Simulation summary

[DFT (r2SCAN)] trigonal Al1 Ni3 O6(101̄1) slab (P3̄m1): surface energy = 1.09 J/m2
[r2SCAN+rVV10] inverse perovskite Ba₃PbO (Pm3̄m): density = 6.50 g/cm³, energy above competing phases = -67 meV/atom, cohesive energy = 4.17 eV/atom, states at Fermi level = 0.02 per eV per atom
[DFT-PBEsol] La4Ti3O12 (R-3): computed least direct gap = 2.99 eV [observed: band gap = 3.95 eV (powder, diffuse reflectance onset)]
[r2SCAN+rVV10] rhombohedral La1 Nb3 O12 Sr3 (R3): volume = 13.2 Å³/atom
[DFT-PBEsol] cubic Cu2 Ge1 Li1 (Fm3̄m), wavelength: 633, thickness: 10: least plasma energy over polarisations = 7.66 eV, ratio of the second-greatest to the greatest of the three principal plasma energies = 1, width of the clear window above the lowest plasmon = 0.00 eV, reflectance at 633 nm = 31 %, plasmonic quality −ε1/ε2 at 633 nm = 0.42, lightness L* = 61
[r2SCAN, with independent particles] Sc2Bi (P4/nmm): film's extinction coefficient k at 193 nm = 2.45, film's refractive index n at 193 nm = 1.51
[DD-RSH-CAM with spin-orbit coupling] CdAlSbTe (Pca21): computed excess of the least direct gap over the band gap by DD-RSH-CAM = 0.00 eV
[hybrid DFT (HSE06)] orthorhombic Mg1 O4 Pt1 Zn1 (Imma), temperature: 300: lattice thermal conductivity in its best direction at 300 K by the Boltzmann equation in HSE06 = 49.70 W/(m K), mean lattice thermal conductivity with one isotope of each element at 300 K by the Boltzmann equation in HSE06 = 34.64 W/(m K), share of the heat-carrying phonons' scattering that is by four-phonon collisions at 300 K by the Boltzmann equation in HSE06 = 5.0 %, free path beyond which half of the heat is carried at 300 K by the Boltzmann equation in HSE06 = 186.9 nm, lattice thermal conductivity along a at 300 K by the Boltzmann equation in HSE06 = 25.04 W/(m K), lattice thermal conductivity along b at 300 K by the Boltzmann equation in HSE06 = 49.70 W/(m K)
[DFT (r2SCAN)] rhombohedral ordered YMg₁.₅Zn₁.₅(011̄2) slab (R3m): surface energy = 1.24 J/m2
[strained cells' stresses (r2SCAN+rVV10)] tetragonal Hg1 Sn1 Te4 Tl2 (I4̄2m): longitudinal modulus, as AMSET was given it = 46 GPa
[DFT (r2SCAN)] double perovskite Ca₂InOsO₆: bulk modulus = 166 GPa
[DFT (r2SCAN)] tetragonal calcium carbide (I4/mmm): magnetic moment = 0.00 μB/atom